DFT results

| compound | space group | case | functional | volume [Å³/atom] | experimental value |
|---|---|---|---|---|---|
| Pb3ZrTi2O9 | Pm | - | PBEsol | 13.2 | - |
| AlAg2 | Cmmm | +1% uniaxial strain along [010] | PBEsol | 16.1 | - |
| NiCo8 | I4/mmm | - | MACE-MPA-0 (machine-learned potential) | 10.9 | - |
| Ag3Pt2 | R-3m | - | EAM (force field) | 15.6 | - |
| CdO | P6_3mc | - | MACE-MPA-0 (machine-learned potential) | 17.1 | CdO (Fm-3m): volume = 12.94 Å³/atom (diffraction) |
| In4NP2As | Pm | -2% biaxial strain in the (100) plane | PET-OMat-S (machine-learned potential) | 23.5 | - |
| Au3PdNaC6N6 | P312 | at 16 GPa | r2SCAN | 12.7 | - |
| Sc3CoGa3Ge2 | P-62m | - | r2SCAN | 16.7 | - |
| Sn2Ge2SSe3 | Cmmm | - | PBEsol | 23.4 | - |
| In5Ru6P | Immm | - | HSE06 | 15.6 | - |
| GaIr2Mn2Ti2Si | C222 | spins parallel | PBEsol | 12.9 | - |
| ordered GaTe0.5S0.5 | P-3m1 | +1.6% uniaxial strain along [1-100] | HSE06+D3 | 26.5 | - |